First-principles data

| crystal | space group | system | method | remark | electron affinity χ [eV] | observed |
|---|---|---|---|---|---|---|
| Cd1 Cl2 | P-4m2, no. 115 | 2D slab, 1 monolayer | PBEsol+D3(BJ) | - | 3.89 | - |
| LiCuBr2 | Pmn21 | (100) surface, 4.0 Å film | PBE | - | 2.74 | - |
| theta-Al₂O₃(100) surface | - | 17.0 Å thick film | PBE+D3(BJ) | - | 2.21 | Al2O3 (phase not stated): electron affinity 1.92 eV |
| LaTaO4 | P2/c | (010) surface, 5.7 Å film | vdW-DF-C09 | - | 2.49 | - |
| CuPt-ordered Ga₂PAs(11-20) surface | R3m, no. 160 | 6.0 Å thick film | HSE06@PBE | - | 4.58 | - |
| Bi1 I1 Te1 | P6₃mc, no. 186 | 2D slab, 1 monolayer | PBEsol+D3 | doubtful | 3.93 | - |
| MgSiO3 | C2/m | (100) surface, 18.9 Å film | HSE06@PBE | - | 2.82 | - |
| B1 N1(110) surface | F-43m, no. 216 | 5.1 Å thick film | WC | - | 3.93 | B1 N1 (cubic, F-43m): electron affinity -0.3 eV |
| Cl1 N1 Zr1 | - | Br on the Cl site (BrCl) in a sheet, 1 out of 8 | HSE06@PBE | doubtful | 3.92 | - |
| As1 Na3 Se4(100) surface | P-42₁c, no. 114 | 14.8 Å thick film | PBE | - | 4.74 | - |
| O3 Sc2(0001) surface | R-3c, no. 167 | 9.6 Å thick film | r2SCAN | - | 3.72 | - |
| Ge3 I8 Sn1 | R-3m, no. 166 | 2D slab, 3 layers thick | PBE0@PBE | - | 3.28 | - |
| C2 Hf1 Zr1(10-10) surface | R-3m, no. 166 | 3.8 Å thick film | PBEsol | - | 3.25 | - |
| CaWO4 | I41/a | (001) surface, 8.6 Å film | SCAN | - | 3.67 | - |
| Ga1 P1(110) surface | - | 9.6 Å thick film | r2SCAN | - | 4.37 | electron affinity 3.74 eV ((110) face, photoemission ionisation energy less the band gap) |
| Te1 Zn1(110) surface | - | 4.4 Å thick film | HSE06 | - | 2.76 | Te1 Zn1 (F-43m): electron affinity 3.5 eV (approximate value) |
| LiBGeO4 | I-4 | (100) surface, 11.4 Å film | RPBE | - | 3.51 | - |
| Ca1 O6 Sr1 Ti2 | - | thin (100)-oriented layer, thickness t ≈ 8 Å | PBE | - | 3.64 | - |
| In1 Sb1 Se1 Te2 | - | neutral Te on the Se site (TeSe) in a sheet, supercell of 35 atoms | LDA | doubtful | 4.59 | - |
| Sb | - | thin (0001)-oriented layer, ≈7 Å thick, Sb → Bi substitution at the outermost Sb sites | revPBE | - | 3.18 | - |
| zircon-type BNbO₄(110) surface | - | 6.5 Å thick film | LDA | - | 5.35 | - |
| Hf1 O4 Zr1(110) surface | I4₁/a, no. 88 | 5.4 Å thick film | PBE | - | 2.38 | - |
| alpha-Ga₂O₃(0001) surface | - | 6.8 Å thick film | HSE06@PBE | - | 3.88 | Ga2O3 (C2/m): electron affinity 4 eV |
| As1 F6 Rb1(11-20) surface | R-3, no. 148 | 7.8 Å thick film | HSE03 | - | 3.84 | - |